Calculated properties

lead zirconium tin oxide Pb2ZrSnO6 (space group Pmm2, #25), +1.5% strain applied along the [100] axis
functional: r2SCAN
maximum first-shell bond length around zirconium: 2.150 Å
mean lateral strain ε_lat: -0.379 %

MgLaYO4 (space group I4mm)
functional: PBEsol
atomic volume: 12.6 A^3/atom

Ir-Mn compound IrMn (space group P4/mmm, #123)
functional: PBEsol
remark: doubtful
maximum local spin moment: 1.052 μ_B

Br1 F1 Na2 (space group R-3m, #166), same cell size and shape as Na2FCl
functional: PBEsol
remark: without LO-TO splitting
ω_max(Γ): 259 cm-1

γ-TiCu
functional: PET-MAD-S 1.6 (machine-learned potential)
atomic volume: 14.1 A^3/atom
experimental value: volume 14.22 Å³/atom (diffraction)

Ge1 O4 Ti1 (space group P-421m, #113), -0.8% (001) biaxial strain
functional: rigid-ion Morse (force field)
energy relative to the unstrained structure: 1.851 meV per atom
⟨σ∥⟩ (tension positive): -3.809 GPa

Mo-Ir-Cu-Al compound Mo3IrCuAl3 (space group P3m1, #156)
functional: r2SCAN
remark: doubtful: it includes the strain energy of another functional's geometry
formation energy per atom: -0.14 eV atom⁻¹

niobium tungsten molybdenum selenide Nb2WMoSe8 (space group Pmm2, #25), -0.75% strain applied along the [001] axis
functional: r²SCAN+D3(BJ)
atomic volume: 21.1 A^3/atom

ordered Ge0.2Si0.8C (space group R3m, #160), 0.5 GPa
functional: LDA
atomic volume: 11.1 A^3/atom

As2 Ga2 In2 P1 Sb1 (space group C2, #5), +1% strain applied along the [010] axis
functional: SevenNet-0+D3(BJ) (machine-learned potential)
energy relative to the unstrained structure: 0.359 meV per atom
σ (uniaxial, tension positive): 0.448 GPa

lead tin oxide PbSnO3 (space group P4mm, #99)
functional: HSE06
computed band gap: 2.30 eV
experimental value: PbSnO3 (Fd-3m): band gap 2.8 eV (powder, UV-vis diffuse reflectance)

In2SbBi (space group P4mm), +2.4% biaxial strain in the (110) plane
functional: PBE+D3(BJ)
computed band gap: 0.00 eV

As5 Ga7 P2 (space group R3m, #160)
functional: PBEsol
hole eff. mass (directional harmonic avg.): 0.111 m_0

PtNiGe (space group Pm), +2% uniaxial strain along [001], other dimensions held
functional: PBEsol
mean density of states in a window of roughly ±0.2 eV centred on EF: 0.277 states/eV per atom
energy relative to the unstrained structure: 4.238 meV per atom
σ (uniaxial, tension positive): 5.043 GPa

hafnium zirconium titanium nitride HfZrTiN3 (space group P3m1, #156), -1.6% (0001) biaxial strain
functional: PBEsol
atomic volume: 10.7 A^3/atom

24R-SiC, -1.2% strain applied along the [1-100] axis
functional: PBE
mean lateral strain ε_lat: 0.177 %